BaSrZr2O6 [Cmmm, no. 65] | MS2 (remark: doubtful: it includes the strain energy of another functional's geometry) | ΔE_f: -3.48 eV per atom
LaTiO3 [P3m1, no. 156] | DFT-PBE | calculated band gap: 0.00 eV; vs measured: LaTiO3 (Pnma): band gap 0.1 eV (300 K, optical conductivity)
HfCrFe2 [P4/mmm, no. 123], -3.6% uniaxial strain along [001] | DFT-PBE | average DOS within approximately ±0.2 eV of the Fermi level: 1.333 states/eV per atom | mean carrier speed at the Fermi energy: 1.779 10⁵ m/s | E(ε) − E(0): 12.40 meV/atom | uniaxial stress (tension positive): -7.153 GPa
InTe, 2D slab | DFT-HSE06 | conduction band minimum below the vacuum level: 3.45 eV
Sc2AlN3 [Immm, no. 71] | DFT-PBEsol | maximum first-shell Sc–neighbour separation r_max: 2.234 Å
SrCu2O3 [Cmmm] | DFT (LDA) | average volume per atom: 12.6 Å³/atom
Ta2VN3 [P3, no. 143] | DFT-r2SCAN | ΔE_f: -1.30 eV per atom
W3Mo5N8 [P-6m2, no. 187], at 4 GPa | DFT-PBEsol | average DOS within approximately ±0.4 eV of the Fermi level: 0.378 states/eV per atom
TaSbO5 [Pm], -0.8% biaxial strain in the (100) plane | DFT (LDA) | maximum first-shell Sb–neighbour separation r_max: 2.078 Å | perpendicular strain ε_⊥ along the (100) normal: 0.708 %
Bi2TiAlO6 [Fm-3m, no. 225] | DFT-PBE (remark: doubtful) | average DOS within approximately ±0.2 eV of the Fermi level: 0.325 states/eV per atom
W3GeSi5 [Cm, no. 8], -2% biaxial strain in the (010) plane | DFT-PBEsol | calculated band gap: 0.00 eV
MgCdZn2S4 [Pm] | MACE-MPA-0+D3(BJ) (machine-learned potential) | ΔE_f: -0.97 eV per atom
Ge2N2O [Cmc21, no. 36], +1% biaxial strain in the (001) plane | DFT-PBE (remark: doubtful) | directionally averaged hole effective mass (harmonic mean): 1.637 m0
Mn2CoNiGe2 [P-6m2, no. 187], -0.5% biaxial strain in the (0001) plane | DFT-PBEsol | average DOS within approximately ±0.2 eV of the Fermi level: 0.778 states/eV per atom | spin polarisation near the Fermi level: -17.26 % | largest on-site spin moment: 2.443 μB | E(ε) − E(0): 0.984 meV/atom | average in-plane stress (tensile positive): -2.194 GPa
LiCu4BiO4 [C2, no. 5], -1.5% biaxial strain in the (001) plane, other dimensions held | DFT-PBEsol | effective mass of electrons: 0.96 m0
Ga2AlAs3 [P3m1, no. 156], -2.4% biaxial strain in the (10-10) plane | GW (G₀W₀@PBE) | calculated band gap: 1.30 eV